Compound; Symmetry; Case; Method; Remark; Result; experiment
Fe4O5; Cmcm, no. 63; -; HSE06+D3; D3 may have made this false; "local spin moment on Fe 3.88 Bohr magnetons; local spin moment on O 0.20 Bohr magnetons"; -
bismuth oxyselenide; I4/mmm, no. 139; -; revPBE; -; formation energy per atom -0.8 eV/atom; formation enthalpy = -437.7 kJ/mol (298 K, temperature dependence of measured decomposition pressure)
FeSi2; Cmce; -; revPBE+D3; -; formation energy per atom -0.6 eV/atom; formation enthalpy = -18.6 kcal/mol (298 K)
LaCsP4O12; P2_1, no. 4; on the r2SCAN structure; LC-ωPBE; -; calculated E_g^dir 12.78 eV; -
orthorhombic praseodymium scandate; -; -; r2SCAN0; -; static k value 21; PrScO3 (Pnma): static permittivity = 29 (film, along b, microwave microscopy)
scheelite-type sodium periodate; -; -; DFT-LDA; -; volume 13 Å3/atom; volume = 14.18 Å³/atom (diffraction)
ThOSe; P4/nmm; -; B3LYP; -; "lattice parameter a 4.066 angstrom; unit-cell parameter c 7.185 angstrom"; a = 4.038, c = 7.019 Å (PbFCl type, X-ray diffraction)
B1 strontium telluride; -; -; optB88-vdW; -; volume 37 Å3/atom; -
triclinic copper tungstate; -; -; DFT-LDA; -; volume 11 Å3/atom; volume = 11.10 Å³/atom (diffraction)
α-hafnium; -; -; PBE0; -; "polycrystalline shear modulus G 79.0 GPa; isotropic Young's modulus 193 GPa; isotropic Poisson ratio ν 0.220; elastic stiffness constant C11 215 GPa; elastic stiffness constant C12 65.3 GPa; elastic stiffness constant C13 59.0 GPa"; shear modulus = 56 GPa (hcp), Young's modulus = 138 GPa (hcp, 294 K), Poisson's ratio = 0.26 (hcp), C11 = 181.1 GPa (single crystal, 300 K), C12 = 77.2 GPa (single crystal, 298 K), C13 = 66.1 GPa (hcp, single crystal, 298 K, contains 4.1 mass% Zr)
wurtzite cadmium sulfide; P6_3mc, no. 186; -; vdW-DF2; -; "elastic stiffness constant C33 76.5 GPa; elastic stiffness constant C44 12.9 GPa; elastic stiffness constant C66 14.6 GPa"; C33 = 93.6 GPa (hexagonal, single crystal, constant electric field), C44 = 14.3 GPa (wurtzite, single crystal, isothermal, static bending and torsion), C66 = 16.3 GPa
tungsten oxytetrafluoride; P-1, no. 2; -; vdW-DF3-opt2; -; "lattice parameter a 5.044 angstrom; lattice parameter b 8.617 angstrom; unit-cell parameter c 8.644 angstrom; unit cell angle ∠(b, c) 112.53 degrees; interaxial angle β 93.80 degrees; lattice angle γ 93.91 degrees"; -
CeSi; Pnma; -; DFT (PBEsol); -; formation energy per atom -0.6 eV/atom; -
CdCl2-type CoCl2; R-3m; -; optB88-vdW; -; "lattice parameter a 3.525 angstrom; unit-cell parameter c 17.102 angstrom"; a = 3.553, c = 17.39 Å (CdCl2 type)
B2 cesium bromide; -; -; revPBE+D3; -; TO phonon wavenumber at the Brillouin zone centre 61.3 1/cm; zone-centre TO phonon = 73.8 cm⁻¹
TlAsSe2; P21/c; on the r2SCAN+rVV10 structure; G0W0 from r2SCAN; -; calculated E_g^dir 1.76 eV; -
bromellite (beryllium oxide); -; -; BEEF-vdW; -; "polycrystalline shear modulus G 159 GPa; isotropic Young's modulus 380 GPa; isotropic Poisson ratio ν 0.197; elastic stiffness constant C11 432 GPa; elastic stiffness constant C12 112 GPa; elastic stiffness constant C13 78.2 GPa"; shear modulus = 162 GPa (bromellite, isotropic average), Young's modulus = 400 GPa (ceramic, hot pressed), Poisson's ratio = 0.26 (ceramic, 99.5% BeO), C11 = 470 GPa (bromellite, 298 K), C12 = 126.5 GPa (wurtzite, 298 K, ultrasonic), C13 = 88.5 GPa (wurtzite, 298 K, ultrasonic)
rock-salt niobium carbide; -; -; r2SCANh; -; formation energy per atom -0.7 eV/atom; formation enthalpy = -139.8 kJ/mol (NaCl type)
B1 calcium oxide; -; -; DFT (PBE); -; "ω_max(Γ) with LO-TO splitting 537 1/cm; LO phonon frequency at Γ 537 1/cm"; zone-centre LO phonon = 587 cm⁻¹ (NaCl type, infrared reflection analysis)
fluorite calcium fluoride; -; -; optB88-vdW; -; formation energy per atom -4.2 eV/atom; formation enthalpy = -4.2425 eV/atom (298 K)
chalcopyrite copper gallium telluride; I-42d, no. 122; -; PBE0; -; volume 28 Å3/atom; -
SnTiNi2; Fm-3m, no. 225; -; DFT (PBEsol); -; volume 14 Å3/atom; volume = 14.11 Å³/atom (diffraction)
cubic boron nitride; -; -; DFT-LDA; -; lattice parameter a 3.581 angstrom; a = 3.616 Å (c-BN, 298 K, X-ray structural analysis)
spinel Sc2CdS4; -; -; vdW-DF3-opt2; -; volume 22 Å3/atom; -
pyrite-type RuS2; Pa-3; -; OFR2; -; lattice parameter a 5.616 angstrom; a = 5.59 Å (pyrite)
CdGdCsSe3; Cmcm, no. 63; -; RPBE; in its own antiferromagnetic order; magnetic moment 0.0 μB per atom; -
red bronze Mo3KO9; C2/m, no. 12; -; r2SCAN+U; in its own antiferromagnetic order; magnetic moment 0.0 μB per atom; -
cristobalite-type BPO4; I-4; -; rev-vdW-DF2; -; calculated E_g^dir 7.58 eV; -
filled skutterudite Fe4PrP12; -; -; rev-vdW-DF2; 4f moments left out; magnetic moment 0.0 μB per atom; -
vacancy-ordered double perovskite cesium hexabromostannate; Fm-3m, no. 225; on the r2SCAN+rVV10 structure; B3LYP; -; calculated band-gap energy 2.6 eV; -
anglesite (PbSO4); Pnma; -; r2SCAN0; -; calculated E_g^dir 7.05 eV; -
face-centered cubic silver; -; -; BLYP; -; lattice parameter a 4.256 angstrom; a = 4.085 Å (fcc)